Simulation summary

compound & space group & case & method & remark & result & expt. \\
\hline
Cs3InBr4 & I4/mmm & - & r2SCAN & - & formation energy -1.77 eV/atom & - \\
Ti$_{2}$Pd$_{2}$Ag & P4/mbm & (1 0 0) surface, 11.1 Å thick film & HSE06 & - & density of states within about 0.2 eV of the Fermi energy 0.678 states/eV per atom & - \\
CaRhSi & P4/nmm & In substituting for Si, 1 in 8 & optB86b-vdW & doubtful: it includes the strain energy of another functional's geometry & substitutional energy 1.02 eV & - \\
CaCo$_{2}$SiGe & I4mm & neutral vacancy on the Ca sublattice (V$_{Ca}$), simulation box of 25 atoms & mBEEF & - & density of states within about 0.4 eV of the Fermi energy 0.459 states/eV per atom & - \\
Sc$_{3}$Cu$_{2}$Zn$_{3}$ & P$\bar{6}$2m & Ga on the Zn site (Ga$_{Zn}$), substituted fraction x = 1/9 & r2SCAN & - & density of states within about 0.4 eV of the Fermi energy 0.723 states/eV per atom & - \\
Au$_{2}$AgIn & I$\bar{4}$m2 & (1 0 0) surface, 8.2 Å thick film & HSE06 & - & electron work function 4.37 eV & - \\
TiGa & I4$_{1}$/amd & (0 0 1) surface, 14.4 Å thick film & r2SCAN & - & electron work function 3.69 eV & - \\
MgCdZn$_{2}$Te$_{4}$ & I$\bar{4}$ & - & HSE06 & - & computed largest eigenvalue gap in the neighborhood of the Fermi level 2.289 eV; computed energy separation between the highest filled and lowest empty states 2.289 eV & - \\
Al2B5N7 & Cm & neutral B vacancy (site 1 of 3), 42-atom cell & HSE06 & - & computed energy separation between the highest filled and lowest empty states 1.757 eV; total spin magnetic moment of the cell 1 Bohr magnetons; maximum atom-resolved spin moment 0.544 Bohr magnetons & - \\
ZrCuSi & Pnma & - & r2SCAN+SOC & doubtful: it includes the strain energy of another functional's geometry & formation energy -0.71 eV/atom & - \\
B1 MgSe & - & vanadium on the Mg site, substituted fraction x = 1/16 & HSEsol & - & computed largest eigenvalue gap in the neighborhood of the Fermi level 2.320 eV; computed energy separation between the highest filled and lowest empty states 2.320 eV; total spin magnetic moment of the cell 3 Bohr magnetons; maximum atom-resolved spin moment 2.653 Bohr magnetons & undoped MgSe (zincblende, F-43m): band gap = 4.0 eV \\
Hf$_{2}$SnS$_{6}$ & P$\bar{3}$1m & 2D form, layer number N = 1 & r2SCAN+D3(BJ) & - & cleaving energy 0.30 J m⁻² & - \\
Pt$_{4}$In & Imma & (0 0 1) surface, 13.9 Å thick film & r2SCAN & - & electron work function 4.66 eV & - \\
Nb$_{4}$O$_{5}$ & P4$_{2}$/nmc & Mg on the Nb site (Mg$_{Nb}$), substituted fraction x = 1/16 & r2SCAN & - & lattice constant a 6.651 Å; lattice parameter c 4.839 Å; ⟨d$_{NN}$⟩ (dopant site, 5-fold coordination) 2.096 Å; relative change in mean atomic volume 0.265 % & - \\
TiV3 & Fm-3m & - & AM05 & - & density of states within about 0.4 eV of the Fermi energy 1.820 states/eV per atom & - \\
Fr$_{2}$SnI$_{4}$ & I4/mmm & (1 0 0) surface, 12.3 Å thick film & HSE06 & - & computed minimum vertical band gap 1.831 eV & - \\
Ti$_{4}$TaRu$_{3}$Cu$_{2}$ & R3m & (11$\bar{2}$0) surface, 8.7 Å thick film & PBEsol & - & density of states within about 0.2 eV of the Fermi energy 0.893 states/eV per atom & - \\
Mg$_{6}$CdZnO$_{8}$ & Cmmm & Cu on the Mg site (Cu$_{Mg}$) (site 2 of 2), substituted fraction x = 1/12 & HSE06 & - & substitutional energy 4.51 eV & - \\
Zr4Mo4CN7 & Pm & neutral Mo vacancy (site 1 of 4), 32-atom cell, from the pure elements & PBEsol & - & formation energy 1.31 eV & - \\
Zr$_{2}$ZnAl & Amm2 & - & LDA & - & density of states within about 0.2 eV of the Fermi energy 1.200 states/eV per atom; average Fermi velocity 2.848 10⁵ m/s & - \\
Hf$_{2}$Nb$_{2}$Zn & I4/mmm & (1 1 0) surface, 7.0 Å thick film & r2SCAN & - & surface energy σ 2.01 J m⁻² & - \\
diamond cubic Si & Fd$\bar{3}$m & substitutional Mo (Mo$_{Si}$), substituted fraction x = 1/54 & PBEsol & - & total spin magnetic moment of the cell 2 Bohr magnetons; maximum atom-resolved spin moment 1.062 Bohr magnetons & - \\
VZn$_{5}$Pt$_{3}$ & Imm2 & - & PBEsol & - & atomic volume 13.9 Å³/atom & - \\
La$_{2}$Ni$_{2}$Sn & P2/m & - & r2SCAN & - & lattice constant a 4.171 Å; b 3.854 Å; lattice parameter c 7.405 Å; density ρ 7.472 g/cm^3; mean nearest-neighbor separation 2.774 Å; average distance between Ni and its 9 nearest neighbours 2.877 Å & - \\
U$_{2}$N$_{2}$Te & I4/mmm & (1 0 1) surface, 11.0 Å thick film & BLYP & - & density of states within about 0.2 eV of the Fermi energy 1.382 states/eV per atom; spin polarisation near the Fermi level 99.43 %; maximum atom-resolved spin moment 1.980 Bohr magnetons & - \\
Zr6NbC7 & R-3m & neutral C vacancy (site 4 of 4), 42-atom cell & r2SCAN+SOC & - & density of states within about 0.4 eV of the Fermi energy 0.216 states/eV per atom & - \\
monoclinic Ba$_{2}$BiTaO$_{6}$ & - & Ni on the Bi site (Ni$_{Bi}$), substituted fraction x = 1/4 & HSE06 & doubtful: the moment doesn't fit the electron count, so bands are partly filled on this k-mesh & computed largest eigenvalue gap in the neighborhood of the Fermi level 2.994 eV; computed energy separation between the highest filled and lowest empty states 0.000 eV; total spin magnetic moment of the cell 2 Bohr magnetons; maximum atom-resolved spin moment 1.780 Bohr magnetons & Ba2BiTaO6 (R-3): band gap = 3.2 eV (film, 40 nm, optical absorption) \\
Hf$_{2}$CoGe$_{2}$ & P4/mbm & (1 0 0) surface, 6.2 Å thick film & PBEsol & - & surface energy σ 1.93 J m⁻² & - \\
HfSHBr & R3m & 2D form, layer number N = 1 & MS1 & - & electron effective mass 2.05 m_0 & - \\
AgSbS2 & P2/c & (001) surface, 16.2 Å film & mTASK & - & computed energy gap 1.58 eV & bulk AgSbS2 (phase not stated): band gap = 1.73 eV \\
MgCuAs & - & (11-20) film, about 8 Å thick (on the ordered crystal's own axes) & HSE06 & - & computed minimum vertical band gap 0.672 eV & - \\
ScTi$_{2}$PtN & I4/mcm & (1 0 0) surface, 11.4 Å thick film & optB88-vdW & - & density of states within about 0.2 eV of the Fermi energy 0.649 states/eV per atom & - \\